* AuGa2 (space group Fm-3m): DFT-r2SCAN volume 19.0 Å³/atom; vs observed: volume 18.57 Å³/atom (diffraction)
* MgZn3O4 (space group Pmm2), -1.6% uniaxial strain along [100]: PET-OMat-S+D3(BJ) (machine-learned potential) volume 12.0 Å³/atom
* SrPbZr2O6 (space group Pmm2): DFT-PBEsol volume 14.3 Å³/atom
* zincblende FeN (space group F-43m), +1% biaxial strain parallel to (001): DFT (LDA) volume 9.0 Å³/atom; vs observed: unstrained FeN (F-43m): volume 9.99 Å³/atom (diffraction)
* In4AlP5 (space group R3m): DFT-PBEsol volume 24.3 Å³/atom
* delafossite CuGaO2: PET-MAD-S 1.6 (machine-learned potential) volume 10.9 Å³/atom; vs observed: volume 11.32 Å³/atom (diffraction)
* HfWC2 (space group R-3m): DFT-r2SCAN volume 11.2 Å³/atom
* Ru2MnSn (space group Fm-3m): DFT (LDA) (remark: not the ground state) volume 14.1 Å³/atom
* Ag5Ge2 (space group R-3m): DFT-PBEsol volume 17.8 Å³/atom
* Cs4F2ICl (space group P4/m): DFT-PBEsol volume 35.1 Å³/atom
* TiTe2 (space group Fd-3m): SevenNet-l3i5 (machine-learned potential) volume 28.1 Å³/atom; vs observed: TiTe2 (P-3m1): volume 26.76 Å³/atom (diffraction)
* L12 Pt3Zn (space group Pm-3m): AM05 volume 14.5 Å³/atom; vs observed: volume 14.75 Å³/atom (diffraction)
* HfZrO4 (space group Pc): PET-OMat-S (machine-learned potential) volume 11.9 Å³/atom
* Ti3TaCo8 (space group R3m): EAM (force field) volume 13.1 Å³/atom
* HfZrGe2O8 (space group I-4): DFT-PBE volume 10.7 Å³/atom
* Mn2PI (space group R-3m): SevenNet-0 (machine-learned potential) (remark: not the ground state; doubtful: it relaxed to a cell whose proportions differ from the given one's by over 8%) volume 21.2 Å³/atom
* GeBi2Ga2Te7 (space group P3m1), at p = 3 GPa: DFT (LDA) volume 26.4 Å³/atom
* MnFePtNi5 (space group Immm): SevenNet-0 (machine-learned potential) volume 11.9 Å³/atom
* PbCdTe2 (space group Pmn21): PET-MAD-S 1.6 (machine-learned potential) volume 32.7 Å³/atom
* Hf3Nb3C4 (space group P3m1), at p = 12 GPa: DFT-r2SCAN volume 13.3 Å³/atom
* InGaAl2N4 (space group I-4), uniaxial [100] strain of +2.4%: r2SCAN+D3(BJ)-ATM volume 11.8 Å³/atom
* RuNiSi2 (space group P21), +1% biaxial strain parallel to (001): DFT-PBEsol volume 12.1 Å³/atom
* Sr2TiNbO6 (space group P4/mmm), uniaxial [001] strain of +2.4%: PET-MAD-S 1.6 (machine-learned potential) volume 12.8 Å³/atom
* Mg3Al4 (space group C2/m), -1% biaxial strain parallel to (001): PET-MAD-S 1.6 (machine-learned potential) volume 18.2 Å³/atom